Calculated properties

Co<sub>2</sub>Zn<sub>2</sub>GaSn (Amm2)
functional: DFT (PBEsol)
formation energy from the elements: -0.15 eV atom⁻¹

Pb<sub>2</sub>CdSnTe<sub>4</sub> (Cccm), +1.6% strain along [100], no Poisson relaxation
functional: HSE06 hybrid DFT
DOS within ~0.4 eV of E<sub>F</sub>: 0.041 states/eV per atom

Gd<sub>2</sub>CuO<sub>4</sub> (I4/mmm), at p = 2 GPa
functional: HSE06 hybrid DFT
maximum spin magnetic moment on a single atom: 6.840 Bohr magnetons

CoCu<sub>4</sub> (P4<sub>2</sub>/m), lattice fixed to that of PdCu<sub>4</sub>
functional: r2SCAN meta-GGA
DOS within ~0.4 eV of E<sub>F</sub>: 0.444 states/eV per atom
spin polarisation near the Fermi level: -35.53 %
maximum spin magnetic moment on a single atom: 1.873 Bohr magnetons

Nb2MnIr2NiAl2 (P-4m2)
functional: DFT (PBEsol)
formation energy from the elements: -0.54 eV atom⁻¹

ScNi4Cu (F-43m)
functional: SevenNet-l3i5 (machine-learned potential)
average volume per atom: 12.6 Å^3/atom

Ru4IrNi (P3m1)
functional: PET-OMat-S (machine-learned potential)
formation energy from the elements: 0.04 eV atom⁻¹

Ca<sub>2</sub>LuNi<sub>7</sub>P<sub>3</sub> (I-4m2)
functional: BLYP
DOS within ~0.4 eV of E<sub>F</sub>: 0.484 states/eV per atom

ordered Zr<sub>0.75</sub>Ti<sub>0.25</sub>O<sub>2</sub> (P-43m), -2.4% isotropic strain within the (001) plane
functional: MACE-MPA-0 (machine-learned potential)
average volume per atom: 11.1 Å^3/atom

PuRu (Pm-3m), +2.4% strain along [110], no Poisson relaxation
functional: PET-OMat-S (machine-learned potential)
lowest optical phonon frequency at Γ (imaginary shown as negative): 107.6 cm-1

Ga<sub>3</sub>Al<sub>3</sub>As<sub>2</sub>Sb<sub>4</sub> (P3m1)
functional: r2SCAN meta-GGA
average volume per atom: 27.2 Å^3/atom

C12H16NiO2Se8 (P-1)
functional: rVV10
remark: doubtful: the gap is so narrow that the bands may be inverted
average electron effective mass: 1.57 m₀

Bi4STe5 (Cm), +1.5% shear strain between [010] and [001]
functional: HSE06+D3(BJ)
calculated E<sub>g</sub>: 0.88 eV

BaYLiS<sub>3</sub> (P2<sub>1</sub>/m)
functional: DFT-LDA
remark: doubtful: it includes the strain energy of another functional's geometry
formation energy from the elements: -2.19 eV atom⁻¹

Ga<sub>4</sub>NP<sub>2</sub>As (Pmm2)
functional: r2SCAN0
calculated E<sub>g</sub>: 1.90 eV

TiAg2Al (P4/mmm)
functional: r2SCAN meta-GGA
incompressibility: 115 GPa

Zr<sub>3</sub>PO (R3), R3 site ordering, fraction of unlike pairs = 62%
functional: optPBE-vdW
DOS within ~0.4 eV of E<sub>F</sub>: 0.535 states/eV per atom

Pb<sub>3</sub>GeSe<sub>4</sub> (R-3m)
functional: PET-OMAD-S (machine-learned potential)
remark: without LO-TO splitting
highest phonon wavenumber at q = 0 (without LO–TO splitting): 157 cm-1

SnGe<sub>8</sub>Si<sub>3</sub> (P3m1)
functional: PET-MAD-S 1.6 (machine-learned potential)
Hill-averaged shear modulus G<sub>H</sub>: 39.60 GPa
Young's modulus (Voigt–Reuss–Hill average): 98.82 GPa
elastic tensor component C<sub>11</sub>: 120.9 GPa
elastic tensor component C<sub>12</sub>: 42.62 GPa
elastic tensor component C<sub>13</sub>: 27.84 GPa
elastic tensor component C<sub>33</sub>: 149.6 GPa

CsCdCoH6 (P312), at 3 GPa
functional: rSCAN
average electron effective mass: 1.16 m₀

Sn<sub>3</sub>PbSe<sub>2</sub>Te<sub>2</sub> (Fmm2)
functional: r2SCAN meta-GGA
formation energy from the elements: -0.37 eV atom⁻¹

ZrS<sub>2</sub>O<sub>8</sub> (C2/m)
functional: DD-PBE0
calculated min. direct gap: 6.695 eV
median ħω of optical transitions: 14.37 eV

Ni<sub>3</sub>Ag (Pm-3m)
functional: r2SCAN meta-GGA
spin polarisation near the Fermi level: -70.20 %
maximum spin magnetic moment on a single atom: 0.603 Bohr magnetons

MnW<sub>5</sub> (Cmmm), spin-restricted
functional: DFT (PBEsol)
calculated E<sub>g</sub>: 0.00 eV

ordered ZrW<sub>0.5</sub>Mo<sub>0.5</sub> (P4mm)
functional: r2SCAN meta-GGA
formation energy from the elements: 0.05 eV atom⁻¹

Mo<sub>4</sub>CoRh (F-43m)
functional: TPSS
remark: doubtful: it includes the strain energy of another functional's geometry
formation energy from the elements: 0.48 eV atom⁻¹

post-perovskite Mn<sub>2</sub>O<sub>3</sub> (Cmcm)
functional: DFT (PBEsol)
average volume per atom: 9.1 Å^3/atom
experimental value: Mn2O3 (Ia-3): volume 10.44 Å³/atom (diffraction)

SrBiO<sub>3</sub> (P2<sub>1</sub>/c), +3% isotropic strain within the (010) plane
functional: PET-OMAD-S (machine-learned potential)
energy relative to the unstrained structure: 14.60 meV per atom
mean in-plane stress σ<sub>∥</sub> (positive = tensile): 4.851 GPa

Zn<sub>3</sub>GeO (Pm-3m)
functional: WC
DOS within ~0.2 eV of E<sub>F</sub>: 0.323 states/eV per atom

La<sub>3</sub>Mn<sub>2</sub>N<sub>3</sub>P<sub>2</sub> (I4/mmm)
functional: MACE-MPA-0 (machine-learned potential)
elastic tensor component C<sub>44</sub>: 75.34 GPa
Poisson's ratio from the Hill-averaged bulk and shear moduli: 0.283
isotropic aggregate V<sub>P</sub>: 6.128 km s⁻¹
polycrystalline transverse sound velocity: 3.372 km s⁻¹
Debye temperature from elastic wave velocities: 449.1 K

SrNbPSe<sub>2</sub> (P4/mmm)
functional: HSE06 hybrid DFT
remark: doubtful
DOS within ~0.2 eV of E<sub>F</sub>: 0.241 states/eV per atom

MoBiF<sub>6</sub> (R-3)
functional: WC
maximum spin magnetic moment on a single atom: 1.673 Bohr magnetons